Simulation summary

1. Sr2AlSbO5 (Pna21): r2SCAN calculated minimum direct energy gap 4.01 eV
2. Al2MoO6 (C2): HSE06 calculated minimum direct energy gap 4.31 eV
3. HfZr2N4 (Cmc21): r2SCAN calculated minimum direct energy gap 0.47 eV
4. CaRb2Sc2Te5 (R3m): HSE06 calculated minimum direct energy gap 1.36 eV, calculated Eg (with SOC) 0.69 eV
5. Al3N4Sc (Cm): HSE06 calculated minimum direct energy gap 5.09 eV
6. N2O2WZr (P2_1): HSE06 calculated minimum direct energy gap 2.98 eV
7. FeO4Sb (Cmmm): r2SCAN+U+rVV10 calculated minimum direct energy gap 2.35 eV
8. Pd3S6Sc2 (P6_3/mmc): HSE06 calculated minimum direct energy gap 1.51 eV
9. Mg2O4Tc (Imm2): HSE06 calculated minimum direct energy gap 3.24 eV
10. AlCu2O4Sc (Pbcn): r2SCAN calculated minimum direct energy gap 2.58 eV
11. rutile GeO2 (P42/mnm): HSE06 calculated minimum direct energy gap 3.74 eV; vs experimental value: band gap 4.68 eV (rutile)
12. YZnAsO (P4/nmm): HSE06 calculated minimum direct energy gap 1.81 eV, mass per unit volume 5.89 g/cm3; vs experimental value: band gap 1.9 eV (optical)
13. Bi2Ge2S5 (P2_1/m): r2SCAN+rVV10 calculated minimum direct energy gap 0.52 eV
14. MoP2S2 (P6_3/mmc): HSE06 calculated minimum direct energy gap 2.01 eV
15. Cu3O3Sc (P2/c), ISPIN = 1: r2SCAN calculated minimum direct energy gap 0.23 eV
16. Al4C7Si4 (R-3m): HSE06 calculated minimum direct energy gap 2.38 eV
17. Be4N2O3Si (Cmc2_1): HSE06 calculated minimum direct energy gap 7.84 eV
18. CaFeO3 (P6_3/mmc): r2SCAN+U calculated minimum direct energy gap 0.67 eV
19. Hf2N2O (C2/c): HSE06 calculated minimum direct energy gap 3.28 eV, mass per unit volume 10.66 g/cm3, E_hull (compound itself excluded from the hull) 78 meV per atom
20. LiN2O6Rb (P-42_1m): HSE06 calculated minimum direct energy gap 5.43 eV
21. S3Sc2 (R-3c): HSE06 calculated minimum direct energy gap 2.80 eV; vs experimental value: S3Sc2 (Fddd): band gap 2.53 eV (powder, diffuse reflection spectroscopy)
22. B4Li3NO6 (R3): HSE06 calculated minimum direct energy gap 8.96 eV
23. Sr3Fe4O9 (Im-3): r2SCAN+U calculated minimum direct energy gap 2.93 eV
24. Mg2O(CN2) (P63/mmc): r2SCAN+rVV10 calculated minimum direct energy gap 4.77 eV